Computed values

Calculations on thorium monosilicide [Pnma] with r2SCAN meta-GGA yield a ΔH_f of -0.72 eV atom⁻¹. Experiment gives ThSi (Pnma) a formation enthalpy of -126 kJ/mol (298 K).

Calculations on GeIn2Li2Se6 [Cc] with DFT (PBEsol) yield a unit-cell parameter a of 12.673 Å, a length of lattice vector b of 7.446 Å, a unit-cell edge length c of 12.638 Å and a unit-cell angle β of 110.25 °. In experiments on it, a = 12.723, b = 7.453, c = 12.67 Å (single crystal, 296 K, single-crystal diffraction, on the paper's own axes).